We ran r²SCAN on cubic FePt [No. 221] (remark: not the ground state) and found that its energy of formation is -0.18 eV per atom. Experimentally, FePt (P4/mmm) has a formation enthalpy of -45.9 kJ/mol, or -0.238 eV per atom (give or take 0.02).